rev-vdW-DF2 run on Hf4SnS3Se7 in P3m1, -1.6% uniaxial strain along [1-100] finished: energy relative to the unstrained cell = 2.326 meV/atom, uniaxial stress, positive in tension = -1.848 GPa
CHGNet 0.3.0+D3(BJ) (machine-learned potential) run on tetragonal carbon bisulfide in P42/mnm, no. 136, at 2 GPa (remark: without LO-TO splitting) finished: highest zone-center phonon = 1560 cm-1 [observed: CS2 (Cmce) at ambient pressure: highest zone-centre phonon = 1530 cm⁻¹ (ATR infrared)]
CHGNet 0.3.0 (machine-learned potential) run on tetragonal Pb2HfNbO6 in I4/mmm, no. 139 finished: volume = 14.1 Å³/atom
r2SCAN run on tetragonal MoCo3Si2 in P4/mmm, no. 123, on the lattice of MoRu3Si2 finished: magnetic moment = 0.46 μB/atom